Calculated properties

With r2SCAN+D3(BJ)-ATM, we obtain for a neutral Mg vacancy in MgCdZnS3 (Cm) (36-atom cell, from the pure elements) (remark: doubtful: it includes the strain energy of another functional's geometry) a formation energy of 6.39 eV.
With HSE06, we obtain for the (100) face of Ti2V3Si4 (No. 14) (12.1 Å slab) a work function of 4.80 eV.
Calculations on a slab model of the (100) surface of Rb2CdF2Cl2 (thickness ≈ 9 Å, indices referred to the ordered cell, Zn substituted for the outermost Cd) with PBEsol yield a mean distance to the nearest neighbour of 2.400 Å, a height between the outermost atoms of 7.089 Å and a distance from a replaced site to the nearest atom of the rest of the film of 2.034 Å.
Calculations on an ultrathin sheet of PtTa2Se6 (No. 12) (2 ML) with HSE06+D3(BJ) (remark: doubtful) yield a work function of 5.13 eV.
With optB88-vdW, we obtain for an ultrathin sheet of ordered NiSe0.5S1.5 an ionization energy of 5.35 eV.
With HSE06, we obtain for the (010) face of K2CdO2 (No. 60) (6.1 Å slab) (remark: doubtful: the cells may differ in a second way, such as a distortion that only some of them made, so their differences needn't come from the stated change) a calculated smallest direct gap of 1.550 eV.
Calculations on the (11-20) surface of RbCrF6 (R-3) (7.5 Å film) with rMS-RPBEl (remark: doubtful: it includes the strain energy of another functional's geometry) yield a surface energy of -0.02 J/m².
With r²SCAN, we obtain for a neutral Se vacancy (site 1 of 4) in Pt2SSe2Te (Pm) (24-atom cell) a density of states within about 0.4 eV of the Fermi level of 0.296 states/eV per atom.
With MACE-MPA-0 (machine-learned potential), we obtain for the (110) face of Ti4Ru5Ge (No. 123) (8.6 Å slab) a surface energy of 2.16 J/m².
With MGGAC, we obtain for a slab model of the (010) surface of SrMg5In6 (~7 Å thick ({110} of the parent tetragonal lattice), outermost In replaced by Ga) (remark: doubtful) a density of states within about 0.2 eV of the Fermi level of 0.514 states/eV per atom.
Calculations on SrMg2Ag2Sn2 (No. 166) with PBEsol yield a lowest optical phonon at the zone centre (negative if imaginary) of 47.42 cm⁻¹.
Calculations on Br substituting for Se (site 3 of 5) in NbW3Se5Te3 (P3m1) (1 in 15) with HSE06 (remark: doubtful: it includes the strain energy of another functional's geometry) yield a substitution energy of 1.85 eV.
With HSE06, we obtain for the (100) face of ScPtIn2 (No. 139) (9.0 Å slab) a work function of 4.05 eV.
Calculations on Hf2FeIr2CoGa2 (No. 115) with SevenNet-0 (machine-learned potential) yield a bulk modulus of 196 GPa.
Experiment gives bulk Pb0.8Sn0.2S (alloy, Pnma) a band gap of 1.22 eV (295 K, diffuse reflectance). With HISS+SOC, we obtain for the (100) face of Pb4SnS5 (No. 87) (13.9 Å slab) a calculated band gap of 0.42 eV.
Calculations on the (100) face of CaNiPN (No. 129) (9.0 Å slab) with HSE06 yield a calculated band gap of 0.00 eV.
Calculations on a K-on-Bi substitution (site 2 of 2) in rhombohedral barium bismuth oxide (No. 148) (on 1 of 8 sublattice sites) with r²SCAN yield a lattice constant a of 6.175 Å, a lattice constant c of 14.96 Å, a mean distance from the doped site to its 6 nearest neighbours of 2.434 Å and a change in volume per atom of -0.664 %.
With LDA, we obtain for AlB2 (aluminium diboride) (No. 191) a density of states within about 0.4 eV of the Fermi level of 0.111 states/eV per atom.
With r²SCAN, we obtain for Pt8Cu (No. 139) a formation energy of -0.06 eV per atom.
With r2SCAN+SOC, we obtain for the (10-10) face of Rb2NaIrBr6 (No. 164) (6.4 Å slab) an electron affinity of 2.95 eV.
With HSE06, we obtain for the (100) face of CsPb2F5 (No. 139) (9.4 Å slab) (remark: doubtful: the cells may differ in a second way, such as a distortion that only some of them made, so their differences needn't come from the stated change) a surface energy of 0.10 J/m².
Calculations on CoNi3 (No. 166) with r²SCAN yield a lattice constant a of 2.455 Å, a lattice constant c of 24.26 Å, a density of 9.245 g/cm³, a mean distance to the nearest neighbour of 2.455 Å and a shortest distance between two atoms of 2.455 Å.
Calculations on the (10-10) surface of Cr2Al (P-3m1) (14.1 Å film) with HISS yield a density of states within about 0.2 eV of the Fermi level of 0.469 states/eV per atom.
With PBEsol, we obtain for a neutral vacant Si site (next to 1 Ge and 3 Si) in Sn5Ge3Si6 (No. 1) (28-atom supercell, referenced to the pure elements) a formation energy of 1.70 eV.